Computed values

At the MGGAC level, half-Heusler IrTiSb shows a harmonic average of the effective mass of holes over crystal directions of 0.594 m0.

At the mBEEF level, V3TiC2 (space group #156) (lattice fixed to that of TiTa3C2) shows a density of states within about 0.2 eV of the Fermi energy of 0.620 states/eV per atom, an electron spin polarization in an energy window around E_F of -22.98 % and a maximum local spin moment of 1.000 Bohr magnetons.

At the optB88-vdW level, ordered Ge0.125Si0.875 (space group #8) shows a calculated minimum direct band gap of 1.053 eV.

According to DFT (PBEsol), Ba2HgSOBr2 (space group Cm) (remark: doubtful: the cell and its end members may not have kept one structure) has a mixing energy relative to Ba2HgO2Br2 and Ba2HgS2Br2 in the C2/m structure of 38.71 meV/atom.

At the r2SCAN meta-GGA level, PbInCuTe3Se (space group #1) shows a V/N of 32.6 A^3/atom.

According to PET-OMAD-S+D3(BJ) (machine-learned potential), AlInTe3 (space group #11) (lattice fixed to that of BiAlTe3) (remark: without LO-TO splitting) has a top zone-centre optical mode of 367 1/cm.

At the DFT (PBEsol) level, HgGeF6 (space group #166) (lattice fixed to that of HgHfF6) shows an avg. NN distance r_NN of 1.900 angstrom and an average Ge-site bond length (6 nearest neighbors) of 1.833 angstrom.

According to HSE06 hybrid DFT, Cd4HgSe4Te (space group #44) has a V/N of 30.3 A^3/atom.

According to PET-MAD-S 1.6 (machine-learned potential), Ca3STe2 (space group #139) (remark: without LO-TO splitting) has a top zone-centre optical mode of 257 1/cm.

At the HSE06 hybrid DFT level, AgLi2PSe4 (space group #121) shows a calculated band gap of 2.31 eV.

At the rev-vdW-DF2 level, Ca2Rh3Pt2B4 (space group Fmmm) shows a density of states within about 0.4 eV of the Fermi energy of 0.315 states/eV per atom.

According to HSE06 hybrid DFT, LuGa3Al2 (space group P-3m1) has a calculated band gap of 0.00 eV.

According to PET-OMAD-S (machine-learned potential), Pb2SiGe5 (space group Cm) has a G_VRH of 22.52 GPa, a Young's modulus (Voigt–Reuss–Hill average) of 58.84 GPa, a highest phonon frequency at q = 0 for the cell used in the calculation of 341.7 1/cm, a mixing energy relative to PbSi3 and PbGe3 in the C2/m structure of 3.501 meV/atom, a Voigt-Reuss-Hill Poisson ratio ν_VRH of 0.306 and a longitudinal sound velocity v_l (polycrystalline) of 3.575 km s⁻¹.

According to PET-OMat-S (machine-learned potential), Be2ZnHgSe4 (space group I-4) has a V/N of 21.6 A^3/atom.

At the DFT (PBEsol) level, VScB4 (space group #191) shows a lowest Γ-point phonon frequency excluding acoustic modes (imaginary reported as negative) of 278.6 1/cm, a basal-plane resistivity due to electron-phonon scattering at 300 K of 8.398 μΩ cm, a 300 K lattice-scattering resistivity along c of 17.73 μΩ cm, an electron-phonon mass enhancement parameter λ of 0.194 and an electronic mean free path at T = 300 K of 19.43 nm.

According to r2SCAN meta-GGA, half-Heusler BiPdSc (space group #216) has a calculated band gap of 0.25 eV.

According to HSEsol, Cd2PbSeTe2 (space group #8) (+0.75% [010] uniaxial strain) has a calculated band gap of 1.82 eV.

At the DFT (PBEsol) level, ZnAuCsSe2 (space group #67) shows a harmonic average of the effective mass of holes over crystal directions of 0.614 m0, a G_VRH of 9.69 GPa, a Young's modulus (Voigt–Reuss–Hill average) of 25.48 GPa, a Voigt-Reuss-Hill Poisson ratio ν_VRH of 0.315 and a longitudinal sound velocity v_l (polycrystalline) of 2.336 km s⁻¹.

According to DFT (PBEsol), Cd2Be2STe3 (space group #115) (remark: without LO-TO splitting) has a top zone-centre optical mode of 464 1/cm.

At the r2SCAN meta-GGA level, Mg4PbS3Se2 (space group #12) shows a V/N of 20.7 A^3/atom.

According to BLYP, Y3CuZn2Al3 (space group P-62m) has a density of states within about 0.2 eV of the Fermi energy of 0.534 states/eV per atom.

At the DFT (PBEsol) level, TaMo2TiSi4 (space group #25) (+1.5% [010] uniaxial strain) shows a V/N of 14.7 A^3/atom.

According to HSE06+BSE, NaK2RbBr4 (space group #10) ((001) biaxial strain, ε = +3%) has a refractive index at λ = 589 nm from the Bethe–Salpeter equation of 1.823.

When unstrained Hf (P63/mmc) is measured, the band gap is 0 eV (a metal, no gap). According to HSE06 hybrid DFT, hcp Hf (space group #194) ((10-10) biaxial strain, ε = -0.5%) has a calculated band gap of 0.00 eV.